First-principles data

As measured, GaS (3-layer polytype, R-3m) has a band gap of 2.55 eV (film, room-temperature photoluminescence). When the Li_{S} defect in GaS (gallium(II) sulfide) in R3̄m (1 of 14 replaced) is calculated with rSCAN, the calculated largest energy gap near the Fermi level is 0.938 eV and the calculated energy separation between the highest filled and lowest empty states is 0.000 eV. We ran DFT-LDA on the neutral Vac_{As} defect (8-fold site) in RbK₃Cu₂As₂ in Pm (supercell of 32 atoms) (remark: doubtful: a label or description may not fit the structure that was computed) and found that its calculated largest energy gap near the Fermi level is 0.843 eV.